DFT results

Within hybrid DFT (HSE06), AlV₃ [P6₃/mmc] is found to have a computed band gap of 0.0 eV. Experiment gives AlV3 (phase not stated) a band gap of 0 eV (a metal, no gap).
Ti4FeCo3 [I4/mmm] (I4/mmm order with 42% unlike pairs) was studied in BEEF-vdW, where its net moment equals 0.3 μB/atom.
WTiS₂Se₂ [P3̄m1] (+1% (0001) biaxial strain) was studied in r²SCAN+D3(BJ), where its strain normal to the (0001) plane equals -0.335 %.
CBr₄ [I4̄2m] was studied in DFT (LDA), where its mean electron mass equals 0.92 m_e.
NbS [P-6m2] (-0.75% uniaxial strain along [1-100]) was studied in LDA (VWN), where its density of states within about 0.2 eV of the Fermi level equals 0.623 states/eV per atom and its mean Fermi velocity equals 5.657 10⁵ m/s.
Within MS0, BaTeP₂O₈ [C2/m] is found to have a mean electron mass of 1.50 m_e.
Within DFT (LDA), Nb2ZrSe4Te2 [P-3m1] (remark: doubtful: it includes the strain energy of another functional's geometry) is found to have an energy of formation of -0.9 eV/atom.
WV₃Si₂C₆ [P3m1] (P3m1-type order, 8% pairs of dissimilar atoms) was studied in DFT-PBEsol, where its net moment equals 0.0 μB/atom.
C4H4TlI3N2 [P-1] was studied in HSE06+D3(BJ) (remark: doubtful: it includes the strain energy of another functional's geometry), where its energy of formation equals -0.2 eV/atom.
Ca2PbCl6 [P-31m] (+1.5% biaxial strain in the (0001) plane) was studied in HSE06+D3, where its computed smallest direct gap equals 5.051 eV, its energy relative to the unstrained cell equals 1.901 meV/atom and its mean in-plane stress, positive in tension equals 0.749 GPa.
Within AM05, BiPbAsS₅ [P1̄] (remark: doubtful: it includes the strain energy of another functional's geometry) is found to have an energy of formation of -0.2 eV/atom.
CBr₂Se₄ [Pna2₁] (at 1.5 GPa) was studied in MACE-MPA-0+D3(BJ) (machine-learned potential) (remark: doubtful: it relaxed to a cell whose proportions differ from the given one's by over 8%), where its volume equals 26 Å³/atom. As measured, CBr2Se4 (Pna21) at ambient pressure has a volume of 26.82 Å³/atom (diffraction).